Computed values

compound & space group & case & functional & computed widest gap near the Fermi level [eV] & computed gap between filled and empty levels [eV] & experimental value \\
\hline
delafossite silver gallium oxide & R$\bar{3}$m, no. 166 & Br$_\text{O}$, 12.5% Br-doped & PBEsol & 0.365 & 0.000 & undoped AgGaO2 (R-3m): optical gap 2.38 eV (optical onset) \\
RbNaAgSb & P2$_{1}$/m, no. 11 & - & HSE06 & 1.083 & 1.083 & - \\